Simulation summary

InNi6As (P4/mmm)
functional: GGA-PBE
length of lattice vector a: 3.671 angstrom
unit cell dimension c: 7.306 angstrom

α-stannous oxide (P4/nmm), two-dimensional (2D) nanosheet, number of layers: 1
functional: PBE+D3
computed band gap: 2.95 eV
experimental value: SnO (P4/nmm): optical gap = 4.2 eV (nanostructure, 1 layer, electron energy-loss onset)

TiMoIr3Co3 (Pm)
functional: GGA-PBEsol
remark: doubtful: it includes the strain energy of another functional's geometry
formation energy: -0.37 eV per atom

CeBaO2F2 (R3m)
functional: HSE03
computed minimum direct band gap: 3.263 eV

NiTiGe2 (100) (Pmn21), film 7.7 angstroms in thickness
functional: MACE-MPA-0 (machine-learned potential)
surface energy: 1.24 J m⁻²

rhombohedral antimony(III) selenide (R-3m), two-dimensional (2D) nanosheet, 2-layer stack
functional: PBE+D3(BJ)
E_vac − E_VBM: 5.17 eV
experimental value: Sb2Se3 (orthorhombic, Pbnm setting, Pnma): ionisation energy = 5.13 eV ((100) face, XPS valence band edge and secondary electron cut-off)

IrCoSi2 (P21), (100) surface, 9.1 Å film
functional: HSE
work function Φ: 4.81 eV

Mo5As4 (110) (I4/m), film 13.5 angstroms in thickness
functional: PET-OMat-S (machine-learned potential)
surface energy: 0.83 J m⁻²

FeGeNi4O8 (F-43m)
functional: GGA-PBE
remark: not the ground state; doubtful
electronic DOS in a window of about ±0.4 eV centered on the Fermi energy: 0.510 states/eV per atom
maximum local spin moment: 3.693 μB
energy of mixing ΔE_mix (reference states: FeNi2O4 and GeNi2O4, both in space group Fd-3m): 2.452 meV atom⁻¹

Mg2Cl3Br (P-6m2), (11-20) surface, 8.6 Å film
functional: PBE+D3(BJ)
E_vac − E_VBM: 6.63 eV

Al3CuLa (100) (I4mm), film 8.5 angstroms in thickness
functional: r²SCAN
electronic DOS in a window of about ±0.2 eV centered on the Fermi energy: 0.564 states/eV per atom

InRuZrMg (110) (P4mm), film 9.3 angstroms in thickness
functional: GGA-PBEsol
electronic DOS in a window of about ±0.2 eV centered on the Fermi energy: 0.720 states/eV per atom

In2AsSb (P3m1)
functional: PET-OMAD-S (machine-learned potential)
elastic constant C44: 17.87 GPa
ν_VRH: 0.307
polycrystalline longitudinal sound velocity: 3.566 km s⁻¹
polycrystalline transverse sound velocity: 1.880 km s⁻¹
θD^el: 198.4 K

NaNO2 (Imm2), (100) surface, 7.1 Å film
functional: HSE06@PBE
E_vac − E_VBM: 6.85 eV

AlGaInAs3 (P3m1), point defect Si_Ga, 1 in every 4 substituted
functional: PBE0
computed E_LUMO − E_HOMO: 0.000 eV

Zn3CdMg2O6 (Cm), point defect Y_Mg (site 2 of 2), 1 in every 6 substituted
functional: r²SCAN
ΔE_sub: -0.90 eV